Compound  Space group  System  Functional  Remark  Result  experiment
MnRhCoGe  No. 216  uniaxially strained by +1% along [111]  PBEsol  -  volume 12.6 Å³/atom  -
Y3ScO6  No. 148  -  HSE06  -  volume 14.0 Å³/atom  -
OsIn2  No. 70  -  MACE-MPA-0 (machine-learned potential)  -  formation energy 0.42 eV/atom  -
UCo2P2  P4/nmm  -  HISS  -  calculated band gap 0.00 eV  -
Hf2VTe6  No. 12  -  AM05  doubtful: the run may have ended in a false, metastable or unconverged electronic or spin state  density of states within about 0.2 eV of the Fermi level 0.798 states/eV per atom; largest spin moment on one atom 0.000 μB  -
In6AsN5  P31m  -  PBEsol  -  volume 17.1 Å³/atom  -
LuTeSe2O  No. 129  -  PBEsol  -  formation energy -1.51 eV/atom  -
Fe4Ni5  No. 87  -  PBEsol  -  lattice constant a 8.657 Å; lattice constant c 2.603 Å; density 8.797 g/cm³; mean distance to the nearest neighbour 2.424 Å  -
Pb2HfZrO6  P4/mmm  -  MACE-MPA-0 (machine-learned potential)  -  volume 14.6 Å³/atom  -
Zn2TaN3  No. 12  -  SevenNet-0 (machine-learned potential)  -  volume 10.5 Å³/atom  -
C10Br8N2  No. 14  P = 3 GPa  LDA  -  volume 16.6 Å³/atom  -
Ti3Ni4  R-3  -  PBEsol  -  volume 12.6 Å³/atom  volume 13.23 Å³/atom (diffraction)
Ag6Bi2SC4O16  No. 203  -  revM06  -  calculated band gap 0.75 eV  -
IrRu4Ag  No. 156  -  TPSS  doubtful: it includes the strain energy of another functional's geometry  formation energy 0.12 eV/atom  -
Ta4N5  No. 87  biaxial ε∥ = -2%, (100) plane  r²SCAN  -  lattice constant c 4.186 Å; density 13.43 g/cm³; mean distance to the nearest neighbour 2.079 Å; shortest distance from Ta to its first shell of neighbours 2.051 Å; longest distance from Ta to its first shell of neighbours 2.226 Å; strain normal to the (100) plane 1.217 %  unstrained Ta4N5 (tetragonal, I4/m): a = 6.84, c = 4.241 Å
Ti5Co4Ag  No. 123  uniaxially strained by +0.5% along [110]  PBEsol+DMFT  -  calculated band gap 0.00 eV  -